First-principles data

formula  symmetry  system  functional  remark  result  lab value
PaNTe (001) surface  P4/nmm, tetragonal  -  r2SCAN meta-GGA  -  γ_surf 0.06 J m⁻²  -
cubic Laves phase LaAl2  Fd-3m  (211) surface  r2SCAN meta-GGA  -  E_vac − EF 3.30 eV  -
KAs  P212121, orthorhombic  -  r2SCAN+rVV10  -  net magnetic moment μ 0.00 Bohr magnetons per atom  -
Cu15B16HSe31S  P1  -  r2SCANh  -  atomic volume 16.7 Å3/atom  -
YFe2O5  P21/c  -  r2SCAN+U  -  E_f -2.30 eV per atom  -
Rb2LiNbTe4  Fddd  -  r2SCAN+rVV10  -  E_f -0.94 eV per atom  -
Al2NbN4H2  P63/mmc  -  r2SCAN meta-GGA  -  E_f -1.06 eV per atom  -
ordered ScTe0.5S0.5  R-3m, rhombohedral  -  r2SCAN meta-GGA  -  calculated VBM–CBM gap 0.00 eV  -
SrB4O7 (strontium tetraborate)  Pmn21, orthorhombic  -  r2SCAN meta-GGA  -  atomic volume 8.4 Å3/atom  volume = 8.42 Å³/atom (diffraction)
Ga5La2Sr  R-3m, rhombohedral  -  r2SCAN+rVV10  -  net magnetic moment μ 0.00 Bohr magnetons per atom  -
Mn3GaC  Pm-3m  -  r2SCAN meta-GGA  -  E_f -0.16 eV per atom  -
CrMo4As4  I4/m, tetragonal  -  DFT (PBEsol)  -  atomic volume 16.1 Å3/atom  -
Al12Cd4BaTeSe8S12  Fmm2, orthorhombic  -  r2SCAN meta-GGA  -  elastic shear modulus 19 GPa; E 47 GPa  -
GeS (germanium(II) sulfide)  R3m, rhombohedral  -  HSE06 hybrid DFT  -  calculated Eg^dir 0.62 eV  GeS (Pnma): smallest direct gap = 1.6 eV (single crystal, room-temperature absorption)
MgHg2Cd8TcS12  P1  -  HSEsol  -  maximum magnetic moment on an individual atom 3.27 μ_B; magnetisation μ0M 0.00 T  -
CdLaSrSbO6  Pc, monoclinic  -  HSEsol  -  atomic volume 13.5 Å3/atom  -
Y2La3Ge3 (10-11) surface  P63/mcm, hexagonal  -  r2SCAN meta-GGA  -  γ_surf 0.96 J m⁻²  -
Al2InBO6  Pnma, orthorhombic  -  r2SCAN meta-GGA  -  elastic shear modulus 107 GPa; E 274 GPa  -
Nb6Sb4HTe10  Cm, monoclinic  spin-paired calculation  r2SCAN+rVV10  -  E_f -0.41 eV per atom  -
Hf3GeSi5  F222  (131) surface  r2SCAN meta-GGA  -  γ_surf 1.56 J m⁻²  -
HgSi2O4  P-3m1, trigonal  -  HSE06 hybrid DFT  -  calculated Eg^dir 1.43 eV; calculated Eg^SOC 0.22 eV; ρ_calc 3.65 g/cc; E_hull (compound itself excluded from the hull) 36 meV per atom  -
Sr4Sb6O19  I23  -  r2SCAN+rVV10  -  elastic shear modulus 52 GPa; E 132 GPa  -
Cu2LiPSe4 (213) surface  I-4, tetragonal  -  r2SCAN+rVV10  may be polar  γ_surf 0.53 J m⁻²  -
Co3Fe3BaK  Amm2, orthorhombic  -  r2SCAN meta-GGA  -  E_f 0.57 eV per atom  -